| Compound | Space group | System | measured | Method | Result |
|---|---|---|---|---|---|
| WCdBa2O6 | I4/m | at 4 GPa | - | N12-SX | calculated smallest direct gap 5.038 eV |
| Cu3TaS2Te2 | Cmm2 | -3% uniaxial strain along [010] | - | PBEsol | calculated smallest direct gap 1.451 eV |
| trigonal Se | P3121 | -1% biaxial strain in the (10-10) plane | unstrained Se (P3221): smallest direct gap 1.95 eV (at an unstated temperature) | HSE06+D3(BJ) | calculated smallest direct gap 1.938 eV |
| MgBaAsF | P4/nmm | - | - | HSE06 | calculated smallest direct gap 2.212 eV |
| NbK3O4 | I4/mmm | - | - | r2SCAN | calculated smallest direct gap 1.063 eV |
| InScFr2I6 | Fm-3m | in the Fr2YInI6 lattice | - | LDA (VWN) | calculated smallest direct gap 2.061 eV |
| SnZn2Te2Se2 | P2 | at 6 GPa | - | HISS | calculated smallest direct gap 0.816 eV |
| YGa2AlN4 | Pm | - | - | HSE06 | calculated smallest direct gap 3.056 eV |
| Al4P2AsSb | Amm2 | -1.5% biaxial strain in the (001) plane | - | r2SCAN+D3(BJ) | calculated smallest direct gap 0.933 eV |
| vacancy-ordered double perovskite PtRb2Br6 | Fm-3m | - | - | r2SCAN | calculated smallest direct gap 1.436 eV |
| YBO3 | P21/m | in the LaBO3 lattice | - | r2SCANh | calculated smallest direct gap 5.875 eV |
| AlBP2 | P3m1 | - | - | LC-ωPBE | calculated smallest direct gap 7.211 eV |
| 2H delafossite CuYO2 | - | ε_biax = -0.5% in the (0001) plane | - | DD-PBE0 | calculated smallest direct gap 4.488 eV |
| Zn2SnS4 | I-4 | - | - | HSE06 | calculated smallest direct gap 2.627 eV; hole mass (harmonic mean over directions) 0.506 m_e; shear modulus (Hill average) 24.65 GPa; Young's modulus (Hill average) 61.48 GPa; elastic constant C11 60.51 GPa; elastic constant C12 35.89 GPa |
| Al3Ga2InAs4Sb2 | Cm | +3% uniaxial deformation along [100], cell otherwise fixed | - | HSE06 | calculated smallest direct gap 0.654 eV |
| In2Al2N3As | C2 | on the lattice of In2Al2N3P | - | HSE03 | calculated smallest direct gap 0.779 eV |
| MgPb3S4 | R-3m | - | - | BEEF-vdW | calculated smallest direct gap 0.942 eV |
| TeSe2 | C2 | - | - | r2SCAN+rVV10 | calculated smallest direct gap 0.833 eV |
| ordered PtI0.5Br1.5 | P1 | ε_biax = -2% in the (001) plane | - | DD-RSH-CAM | calculated smallest direct gap 3.022 eV |
| stannite-type SnZnAg2S4 | - | ε_biax = +0.5% in the (110) plane | - | r2SCAN | calculated smallest direct gap 0.658 eV |
| Ga4MgO7 | C2/c | at 6 GPa | - | DD-r2SCANH | calculated smallest direct gap 6.429 eV |
| Sb2Se2Te | R3m | +2.4% uniaxial strain along [1-100] | - | LC-ωPBE | calculated smallest direct gap 4.348 eV |
| ZrAgKF6 | P312 | - | - | r2SCAN+rVV10 | calculated smallest direct gap 3.782 eV |
| TaNa3SSe3 | R3m | in the Ag3TaSSe3 lattice | - | DD-r2SCANH | calculated smallest direct gap 4.999 eV |
| tetragonal BaPbO3 | I4/mcm | +2% biaxial strain in the (100) plane, other dimensions held | - | r2SCAN | calculated smallest direct gap 0.153 eV |
| Al5BN6 | P31m | +3% uniaxial deformation along [0001], cell otherwise fixed | - | HSE06 | calculated smallest direct gap 5.784 eV |
| CuAu-ordered GaCuS2 | P-4m2 | in the CuAlS2 lattice | unstrained GaCuS2 (I-42d): band gap 2.4 eV | M11 | calculated smallest direct gap 6.733 eV |
| HfAl2ZnO6 | R3 | - | - | HLE17 | calculated smallest direct gap 5.381 eV |
| CsRbTe | F-43m | - | - | HSE06 | calculated smallest direct gap 2.913 eV; hole mass (harmonic mean over directions) 2.112 m_e; shear modulus (Hill average) 4.73 GPa; Young's modulus (Hill average) 12.45 GPa; elastic constant C11 18.83 GPa; elastic constant C12 7.50 GPa |
| SnSr2Te3Se | Ama2 | - | - | evGW0@r2SCAN | calculated smallest direct gap 2.628 eV |
| BiSr2SbO6 | R-3 | - | - | GW (G0W0@HSE06) | calculated smallest direct gap 4.743 eV |
| CsLiI2 | P4/nmm | -3% uniaxial strain along [001] | - | PBEsol | calculated smallest direct gap 3.966 eV |